First-principles data

Task: estimate the PET-OMAD-S (machine-learned potential) result for C₅Si₇ (space group P3m1, trigonal).
Answer: volume 12 Å³ per atom

In experiments on unstrained Nb (Im-3m), the volume is 18.07 Å³/atom (diffraction).
Task: estimate the PBEsol result for Nb (space group Im3̄m, cubic) (+0.75% equibiaxial strain in (001)).
Answer: volume 18 Å³ per atom

Q: What does PBEsol give for LaYLu2O6 (space group P4/mmm)?
A: The volume is 15 Å³ per atom.

Q: What does PBE give for ordered Sn₀.₃₇₅Si₀.₆₂₅ (space group R3m, rhombohedral) (+1% equibiaxial strain in (0001))?
A: The volume is 26 Å³ per atom.

Task: estimate the EAM (force field) result for L11 PdPt.
Answer: volume 15 Å³ per atom

Task: estimate the PET-MAD-S 1.6 (machine-learned potential) result for Na₂CuCl₃ (space group P3̄m1, trigonal) (under 6 GPa pressure).
Answer: volume 18 Å³ per atom

Task: estimate the PET-OMat-S (machine-learned potential) result for ordered AlP₀.₂₅As₀.₅Sb₀.₂₅ (space group Pmm2, orthorhombic) (+2% equibiaxial strain in (001)).
Answer: volume 25 Å³ per atom

Experiment gives unstrained ZnBi (P63mc) a volume of 33.44 Å³/atom (diffraction).
Task: estimate the SevenNet-l3i5 (machine-learned potential) result for ZnBi (space group Pbca) (+1.6% biaxial strain in the (001) plane).
Answer: volume 29 Å³ per atom

Q: What does GFN1-xTB (tight binding) give for InGa₂N₃ (space group I4̄m2, tetragonal) (-1% equibiaxial strain in (001))?
A: The volume is 14 Å³ per atom.

Q: What does PET-OMAD-S (machine-learned potential) give for ordered Sc₀.₅Ga₀.₅N (space group R3̄m, rhombohedral)?
A: The volume is 10 Å³ per atom.

Q: What does PBEsol give for ScInGa₂O₆ (space group R3, rhombohedral) (+0.75% equibiaxial strain in (0001))?
A: The volume is 11 Å³ per atom.

Task: estimate the MACE-MPA-0 (machine-learned potential) result for Ni₃Cu₃Al₂ (space group R3̄m, rhombohedral).
Answer: volume 12 Å³ per atom